Calculated properties

With PBEsol, we obtain for the (110) surface of zinc-blende InSb in F-43m (6.9 Å film) an ionization potential (IP) of 4.6 eV. As measured, it has an ionisation energy of 4.77 eV (single crystal, (110) face, photoelectric threshold).

Calculations on the (010) surface plane of orthorhombic tantalum pentoxide (Ta2O5) in Cmmm (19.7 Å thick) with PBE yield a calculated minimum direct energy gap of 1.947 eV. Measurements on bulk Ta2O5 (Amm2) find a band gap of 4.0 eV (powder, diffuse reflectance).

Calculations on a neutral missing chlorine atom in sodium chloride (NaCl) (54-atom supercell) with r²SCAN yield a total spin moment ms of the cell of 1 μB and a maximum local spin moment of 0.014 μB.

With SevenNet-0 (machine-learned potential), we obtain for the (010) surface plane of monoclinic TaLaBa2O6 in C2/m (6.1 Å thick) a surface formation energy of 0.8 J/m².

With SevenNet-0 (machine-learned potential), we obtain for orthorhombic PdPtSi2 in Pmc21 a volume per atom of 15 A^3/atom.

With vdW-DF-C09, we obtain for the (100) surface plane of monoclinic Cu5Ni2 in C2/m (12.4 Å thick) a density of states within about 0.2 eV of the Fermi energy of 0.628 states/eV per atom.

With LDA, we obtain for CoP in Pnma (remark: doubtful: it includes the strain energy of another functional's geometry) a formation enthalpy of -0.8 eV per atom. Measurements on it find a formation enthalpy of -35 kcal/mol (298 K).

Calculations on Al2CO in R3m with SevenNet-l3i5 (machine-learned potential) yield a C44 of 60.57 GPa, a polycrystalline Poisson's ratio ν (Hill average) of 0.318, a vL (polycrystal) of 8.919 km/s, a vt (polycrystal) of 4.610 km/s and a θD from the mean sound velocity of 675.9 K.

Calculations on zinc-blende germanium carbide in F-43m with PBEsol yield a bulk elastic modulus of 186 GPa.

Calculations on the (100) surface plane of θ-CuAl2 (9.0 Å thick) with PBEsol yield a surface formation energy of 1.5 J/m².

Calculations on the (11-20) surface of GaAl2Sb3 in P3m1 (10.9 Å film) with HSE06 yield a calculated band-gap energy of 1.0 eV.

Calculations on rhombohedral AlSc2YO6 in R3 with r²SCAN+rVV10 yield a θD from the mean sound velocity of 647.9 K.

With PBE, we obtain for the (100) surface of rutile VO2 in P42/mnm (4.6 Å film) an average nearest-neighbor distance of 1.800 angstrom, a vertical distance between the film's topmost and bottommost nuclei of 4.184 angstrom and a shortest nearest-neighbor distance of 1.796 angstrom.

With PBE0@PBE, we obtain for a free-standing 2D crystal of rhombohedral Sb2STe2 in R3m (2 monolayers) (remark: doubtful) an ionization potential (IP) of 6.1 eV.

Calculations on rutile-type zirconia with SevenNet-l3i5 (machine-learned potential) yield a formation enthalpy of -3.3 eV per atom. Experiment gives ZrO2 (phase not stated) a formation enthalpy of -1101 kJ/mol (298 K).

Calculations on a neutral Te-on-Cd antisite in AgCd2AlTe4 in Pmm2 (32-atom cell) with r²SCAN (remark: doubtful: the average over energy may be far from the value at the Fermi level itself, and can even change the other way) yield a density of states within about 0.4 eV of the Fermi energy of 0.024 states/eV per atom.

With r²SCAN, we obtain for the (110) surface plane of orthorhombic NiPd2Co in Pmm2 (8.5 Å thick) a magnetic moment of 0.9 μB/atom.

With PBEsol, we obtain for the (10-10) surface plane of δ-Al3Ni2 (10.5 Å thick) a work function φ of 4.6 eV.

Calculations on trigonal Ti3CN2 in P-3m1 with PBE yield a density of states within about 0.2 eV of the Fermi energy of 0.390 states/eV per atom.

With PBE+D3(BJ), we obtain for BaSrCa8 in P4/m a density of states within about 0.4 eV of the Fermi energy of 1.167 states/eV per atom.

Calculations on phosphorus incorporated on the sulfur sublattice (6-fold site) in orthorhombic FeCsS2 in Imm2 (1 out of 16) with r²SCAN yield a total spin moment ms of the cell of 1 μB and a maximum local spin moment of 3.271 μB.

Calculations on the (0001) surface plane of 4H-silver (11.7 Å thick) with PBEsol yield a surface formation energy of 1.0 J/m². In the lab, Ag (Fm-3m) shows a mean surface energy of 1.14 J/m².

Calculations on the (11-20) surface plane of trigonal MnCdTe2 in P-3m1 (4.1 Å thick) with LDA yield a surface formation energy of 0.3 J/m².

With PBE, we obtain for indium incorporated on the aluminum sublattice (site 4 of 4) in triclinic Al4ZnMgO8 in P1 (1 out of 8) a ΔE_sub of 3.1 eV.

With PBEsol, we obtain for gallium incorporated on the tin sublattice in vacancy-ordered double perovskite rubidium hexachlorostannate in Fm-3m (1 out of 4) (remark: doubtful) a total spin moment ms of the cell of 0.500 μB and a maximum local spin moment of 0.048 μB.

Calculations on the (010) surface plane of orthorhombic Mo2W3 in Fmmm (6.8 Å thick) with PBE yield a density of states within about 0.2 eV of the Fermi energy of 0.920 states/eV per atom.

With PBE, we obtain for orthorhombic Ga2Al2P3As in Amm2 a volume per atom of 22 A^3/atom.

Calculations on the (010) surface plane of monoclinic CuAuCs2O2 in C2/m (11.6 Å thick) with PBEsol+U yield an electron affinity (EA) of 1.0 eV.

Calculations on the (001) surface plane of monoclinic PbMg in C2/m (21.4 Å thick) with EAM (force field) yield a surface formation energy of 0.5 J/m².

With PBE, we obtain for a (110) film of Ta (about 9 Å thick, with Nb for the outermost Ta) an average nearest-neighbor distance of 2.781 angstrom, a thickness between the outermost atoms of 6.807 angstrom and a separation between a replacement atom and the closest atom in the rest of the thin film of 2.781 angstrom.

With mBJ, we obtain for a neutral phosphorus self-interstitial in orthorhombic cadmium diphosphide (24-atom supercell) a calculated energy gap between occupied and unoccupied states of 0.000 eV.

Calculations on the (110) surface plane of orthorhombic NiTiGe2 in Pmn21 (9.8 Å thick) with PBEsol yield a density of states within about 0.2 eV of the Fermi energy of 0.653 states/eV per atom.